DFT results

SnGeSe4 in Cmmm
functional: DFT-PBE
cell volume per atom: 26.7 Å3/atom

CdO3PbZn in P4mm, tetragonal
functional: r2SCAN+rVV10
cell volume per atom: 15.8 Å3/atom

Au in I4/mmm
functional: r2SCAN+rVV10
cell volume per atom: 17.5 Å3/atom
lab value: Au (Fm-3m): volume = 16.88 Å³/atom (293 K, diffraction)

Ge2HoRu2 in I4/mmm, tetragonal
functional: DFT-PBEsol
cell volume per atom: 17.4 Å3/atom

As5Ge3 in R3m, rhombohedral, P = 1 GPa
functional: MACE-MPA-0 (machine-learned potential)
cell volume per atom: 21.8 Å3/atom

CsCl-type AgZn
functional: PBE+D3(BJ)
cell volume per atom: 15.2 Å3/atom
lab value: volume = 15.72 Å³/atom (diffraction)

SrPbTi2O6 in P4mm, at 7.5 GPa
functional: DFT-PBE
cell volume per atom: 12.0 Å3/atom

Cd2MgO4Zn in P3m1, trigonal
functional: MACE-MPA-0 (machine-learned potential)
cell volume per atom: 14.6 Å3/atom

bct Sn in I4/mmm, tetragonal, under biaxial strain of -2.4% in the (110) plane
functional: DFT-r2SCAN
cell volume per atom: 27.0 Å3/atom
lab value: unstrained Sn (I4/mmm): volume = 29.51 Å³/atom (diffraction)

Al2CoRh in P4/mmm, tetragonal, -1.5% strain applied along the [100] axis
functional: MACE-MPA-0 (machine-learned potential)
cell volume per atom: 12.6 Å3/atom

AlB3N4 in Imm2, at 1 GPa
functional: PBE+D3(BJ)
cell volume per atom: 9.6 Å3/atom

delta-TaN in Fm-3m
functional: DFT-PBE
cell volume per atom: 10.8 Å3/atom
lab value: TaN (P6/mmm): volume = 11.31 Å³/atom (diffraction)

BiO3Sc in R3c, rhombohedral
functional: MACE-MPA-0 (machine-learned potential)
cell volume per atom: 14.2 Å3/atom
lab value: BiO3Sc (C2): volume = 13.73 Å³/atom (diffraction)

Cu2Se in Pn-3m, at 1.5 GPa
functional: DFT-PBEsol
cell volume per atom: 22.2 Å3/atom
lab value: Cu2Se (F-43m) at ambient pressure: volume = 16.60 Å³/atom (diffraction)

AlBP2 in P3m1, +1% biaxial strain in the (0001) plane
functional: PET-OMat-S (machine-learned potential)
cell volume per atom: 16.4 Å3/atom

ZrMoN2 in P-3m1
functional: DFT-PBEsol
cell volume per atom: 10.9 Å3/atom